Simulation summary

1. fergusonite LaNbO4 [C2/c], +1.2% biaxial strain in the (001) plane: r²SCAN calculated smallest direct gap 4.532 eV; vs experiment: unstrained LaNbO4 (monoclinic fergusonite, C2/c): band gap = 4.35 eV (powder, UV-vis diffuse reflectance)
2. MgY<sub>2</sub>SnN<sub>4</sub> [I-42m]: r²SCAN calculated smallest direct gap 2.180 eV
3. GaSbSSe<sub>3</sub> [P1]: DSH calculated smallest direct gap 2.744 eV
4. BaCaPBr [R-3m]: DSH calculated smallest direct gap 3.511 eV
5. hafnium titanate (HfTiO<sub>4</sub>) [I4<sub>1</sub>md], +3.6% [001] uniaxial strain, lateral dimensions fixed: DD-PBE0+SOC calculated smallest direct gap 4.076 eV
6. Mg4TaNbN6 [Cm], at 2.5 GPa: HSE calculated smallest direct gap 2.872 eV
7. CuCd2GaSe4 [I-42m]: HSE calculated smallest direct gap 1.325 eV
8. In<sub>2</sub>Ga<sub>3</sub>P<sub>2</sub>As<sub>3</sub> [Imm2], +2% (001) biaxial strain: SCAN calculated smallest direct gap 0.441 eV
9. boron monoselenide (BSe) [R-3m]: evGW0@PBEsol calculated smallest direct gap 4.276 eV
10. Rb<sub>2</sub>Cd<sub>2</sub>F<sub>4</sub>BrCl [I4mm]: WC calculated smallest direct gap 2.959 eV
11. CaSc<sub>2</sub>TiO<sub>6</sub> [R-3], lattice fixed to that of CaSc<sub>2</sub>HfO<sub>6</sub>: HSE calculated smallest direct gap 5.160 eV
12. SrCu<sub>2</sub>Te<sub>2</sub> [I4/mmm], ε_[100] = +1.2%, uniaxial: r²SCAN calculated smallest direct gap 0.732 eV
13. BeZn2O3 [Imm2]: HSE calculated smallest direct gap 3.564 eV
14. magnesium gallium selenide (MgGa<sub>2</sub>Se<sub>4</sub>) [I-42m]: LC-ωPBE calculated smallest direct gap 6.767 eV; vs experiment: MgGa2Se4 (defect chalcopyrite-like, tetragonal, I-4): band gap = 2.96 eV (powder, 300 K, UV-Vis-NIR diffuse reflectance)
15. AuAlS<sub>2</sub> [R-3m], biaxially strained by +2% in the (0001) plane, cell otherwise fixed: HSE calculated smallest direct gap 3.119 eV
16. Na<sub>2</sub>CuSbS<sub>4</sub> [I-42m]: GW (G₀W₀@HSE06) calculated smallest direct gap 2.193 eV
17. Hf<sub>2</sub>TiS<sub>4</sub>Se<sub>2</sub> [P3m1]: HSE06+D3(BJ) calculated smallest direct gap 0.940 eV, hole mass (harmonic mean over directions) 0.231 m_e
18. CuBS2 [P21]: SCAN0 calculated smallest direct gap 2.692 eV; vs experiment: CuBS2 (I-42d): optical gap = 3.61 eV (at an unstated temperature, by diffuse reflectance, on a powder)
19. ZrSn<sub>5</sub>N<sub>8</sub> [R-3m]: DD-RSH-CAM calculated smallest direct gap 1.815 eV
20. CuGa2PSe2 [I-4m2]: Hartree-Fock calculated smallest direct gap 7.671 eV
21. Al2PSb [R3m], +0.75% uniaxial strain along [0001]: HSE calculated smallest direct gap 1.242 eV, energy relative to the unstrained cell 0.550 meV/atom, uniaxial stress, positive in tension 0.951 GPa
22. Cs<sub>3</sub>SeO<sub>4</sub>F [P-43m]: DD-RSH-CAM calculated smallest direct gap 9.071 eV
23. yellow mercuric iodide [Cmc2<sub>1</sub>], P = 1 GPa: HSE06+D3 calculated smallest direct gap 2.991 eV; vs experiment: HgI2 (P42/nmc) at ambient pressure: band gap = 2.13 eV (300 K)
24. Mg<sub>2</sub>CdZnS<sub>4</sub> [P-42m]: WC calculated smallest direct gap 2.196 eV
25. alpha-lead(II) oxide: B3PW91 calculated smallest direct gap 3.632 eV; vs experiment: smallest direct gap = 2.84 eV (300 K, optical absorption)
26. In5P3Sb2 [Imm2]: HSE calculated smallest direct gap 0.264 eV
27. CaHfN<sub>2</sub> [I-42d]: GGA-PBEsol calculated smallest direct gap 2.637 eV
28. KTlInTaSe<sub>4</sub> [I222]: r²SCAN calculated smallest direct gap 2.154 eV
29. tetragonal silicon disulfide, +1.12% [110]/[001] shear strain: GGA-PBEsol calculated smallest direct gap 3.002 eV
30. AlInGa₂Sb₃As [Cm]: HISS calculated smallest direct gap 1.095 eV
31. BSCl [P2<sub>1</sub>/m]: GW (G₀W₀@PBE) calculated smallest direct gap 4.381 eV
32. magnesium tungstate (MgWO<sub>4</sub>) [C2/c]: evGW0@r²SCAN calculated smallest direct gap 6.347 eV; vs experiment: MgWO4 (P2/c): optical gap = 4.17 eV (at an unstated temperature, by ultraviolet–visible spectroscopy, on a sample made by solid-state reaction)